Within r2SCAN meta-GGA, a (110)-oriented surface of TiNbGe$_{4}$ (F222) (8.6 Å thick layer) is found to have an average nearest-neighbor distance of 2.589 Å, a vertical distance between the film's topmost and bottommost nuclei of 7.801 Å and a minimum atomic pair distance r$_{min}$ of 2.539 Å.

Zr4AuP (P4/mcc) was studied in PET-OMAD-S (machine-learned potential), where its bulk modulus K equals 117 GPa.

Br$_{\mathrm{S}}$ (next to 3 Sn) in MoSn$_{3}$S$_{8}$ (R$\bar{3}$m) (doped with 6.25% bromine) was studied in DFT (PBE) (remark: doubtful), where its D(E) averaged from about 0.4 eV below to about 0.4 eV above E$_{F}$ equals 0.332 states/eV per atom.

Within GFN1-xTB (tight binding), ordered GaAs$_{0.25}$P$_{0.75}$ (P$\bar{4}$3m) is found to have a cell volume per atom of 22.8 A^3/atom.

Within rev-vdW-DF2, FeCr$_{2}$S$_{4}$ (I4$_{1}$/amd) is found to have a D(E) averaged from about 0.4 eV below to about 0.4 eV above E$_{F}$ of 0.517 states/eV per atom, a spin polarisation near the Fermi level of 75.33 % and a largest single-site spin moment (m$_{max}$) of 2.771 μ_B. When FeCr2S4 (Fd-3m) is measured, the ordered moment is 3.69 μB (for Fe, at 4 K, by neutron diffraction, on a powder).

Within DFT (PBEsol), GaHfP$_{2}$F (Amm2) is found to have a cell volume per atom of 18.6 A^3/atom.

Within DFT-LDA, a (001)-oriented surface of Pd$_{4}$Se (P$\bar{4}$2$_{1}$c) (11.3 Å thick layer) is found to have a D(E) averaged from about 0.2 eV below to about 0.2 eV above E$_{F}$ of 0.642 states/eV per atom.

P$_{\mathrm{O}}$ (next to 1 Al and 2 Ga) in GaAlO$_{3}$ (Cc) (1 out of 24) was studied in DFT (PBEsol), where its lattice parameter along the a axis equals 9.817 Å, its b lattice parameter equals 5.684 Å, its c equals 5.070 Å, its mean dopant-site bond length (CN = 3) equals 2.279 Å and its volumetric strain based on volume per atom equals 2.003 %.